{"formula": "CdZnSe2", "sg": "C2", "xc": "vdW-DF3-opt1", "calculated maximum gap around the Fermi energy [eV]": 0.602, "calculated electronic gap between occupied and empty levels [eV]": 0.602, "lab value": "CdZnSe2 (alloy, F-43m): band gap 2.1 eV (experimental value quoted from Adachi's 2009 compilation)"}
{"formula": "ordered Mg0.375Zn0.625S0.875Se0.125", "sg": "P3m1, no. 156", "case": "Cd_Zn center (site 5 of 5), 1 in 15", "xc": "TPSS", "calculated maximum gap around the Fermi energy [eV]": 1.932, "calculated electronic gap between occupied and empty levels [eV]": 1.932}